First-principles data

fluorite-type Al2Cu (space group Fm-3m), (110) surface, 12.2 Å film by PBEsol+D3 (remark: doubtful: it includes the strain energy of another functional's geometry) → specific surface energy 1.74 J m⁻²
ordered ZnS0.6Se0.4 (space group R3m), (11-20)-oriented surface, film thickness 7.7 Å by Stillinger-Weber (force field) → specific surface energy 1.07 J m⁻²
PdRuSi4 (space group R-3m) by DFT (PBE) → a 4.035 Å, c lattice constant 20.04 Å, density 5.640 g cm⁻³, mean nearest-neighbour distance 2.452 Å, shortest interatomic contact 2.431 Å
M'-YTaO4 (space group P2/c), (010) surface, 11.1 Å film by DFT (PBEsol) → E_vac − E_CBM 3.53 eV
CoAgCu3 (space group Imm2), (010) surface, 3.7 Å film by DFT (PBE) → mean nearest-neighbour distance 2.523 Å, film thickness measured between the outermost atomic centers 2.780 Å, shortest interatomic contact 2.483 Å
GaAl2N3 (space group P2), S substituting for N (next to 2 Al and 2 Ga), 1 in 12 by r2SCAN meta-GGA → substitution energy 3.37 eV
lithium thiogallate (LiGaS2) (space group P3m1), neutral Li on the Ga site, 36 atoms per supercell by r2SCAN meta-GGA (remark: doubtful: the moment doesn't fit the electron count, so bands are partly filled on this k-mesh) → net μ_spin per cell 0.988 μB, largest on-site spin moment 0.394 μB
ordered Hf0.875Zr0.125C (space group P4/mmm), substitutional S on the C site (site 1 of 4), x_S = 12.5% by r2SCAN meta-GGA → density of states within about 0.4 eV of the Fermi energy 0.177 states/eV per atom
L10 PtNi, (110)-oriented surface, film thickness 9.5 Å by DFT (PBEsol) → mean nearest-neighbour distance 2.564 Å, film thickness measured between the outermost atomic centers 7.547 Å, shortest interatomic contact 2.540 Å
dhcp cobalt (space group P6_3/mmc) by DFT (PBE) → total magnetic moment per atom 1.62 Bohr magnetons per atom [measured: Co (fcc, Fm-3m): saturation moment per atom 1.7 μB (approximate value)]
PbSn3O4 (space group Amm2), sheet, 2 layers by HSE06@PBE (remark: doubtful) → ionization energy 4.29 eV
zinc metastannate (ZnSnO3) (space group C2/m), (100)-oriented surface, film thickness 12.6 Å by HSE06@PBE → calculated bandgap 2.23 eV [measured: bulk ZnSnO3 (R-3): optical gap 3.7 eV (at an unstated temperature, by optical absorption)]
Al2CuRh (space group P4/mmm), (110)-oriented surface, film thickness 8.4 Å by DFT (PBEsol) → specific surface energy 1.57 J m⁻²
beta-gallium telluride, free-standing 2D crystal, 1-layer slab by PBE+D4 → calculated bandgap 1.52 eV [measured: GaTe (P63/mmc): smallest direct gap 1.45 eV (film, optical transmission)]
Ti2CS (space group P63/mmc) by DFT (PBEsol) → calculated bandgap 0.00 eV [measured: band gap 0 eV (MAX phase, a metal, no gap)]
InSbSeTe2 (space group R3m) by MACE-MPA-0+D3(BJ) (machine-learned potential) → bulk modulus K 30 GPa
monoclinic gallium oxide, (100)-oriented surface, film thickness 6.0 Å by DFT (PBE) → E_vac − E_CBM 4.74 eV [measured: electron affinity 4 eV (single crystal, (100) face, photoemission spectroscopy)]
niobium carbide (NbC) (space group F-43m), (110)-oriented surface, film thickness 3.4 Å by DFT (PBE) → mean nearest-neighbour distance 2.009 Å, film thickness measured between the outermost atomic centers 1.740 Å, shortest interatomic contact 2.009 Å
TiTa2C3 (space group Immm), (001)-oriented surface, film thickness 9.4 Å by BLYP → density of states within about 0.2 eV of the Fermi energy 0.375 states/eV per atom
dysprosium aluminate (DyAlO3) (space group R-3c) by DFT (PBE) → total magnetic moment per atom 1.00 Bohr magnetons per atom
Ga2InScO6 (space group Cm) by DFT (PBEsol) → enthalpy of formation -2.21 eV/atom
L12 Tl3La (space group Pm-3m), substitutional Hg on the Tl site, 1/24 substitution by DFT (PBE) → substitution energy -0.01 eV
Al2Ru4NbTi (space group R-3m), (10-10)-oriented surface, film thickness 6.2 Å by WC → density of states within about 0.2 eV of the Fermi energy 0.659 states/eV per atom
titanium cobalt antimonide (TiCoSb) (space group R3m), substitutional Fe on the Co site, -2% biaxial strain in the (111) plane (indexed on the ordered cell), 12.5% Fe doping by DFT (PBEsol) → a 4.031 Å, c lattice constant 10.30 Å, ⟨d⟩ from the doped site to its 8 NNs 2.496 Å, change in average atomic volume 0.461 %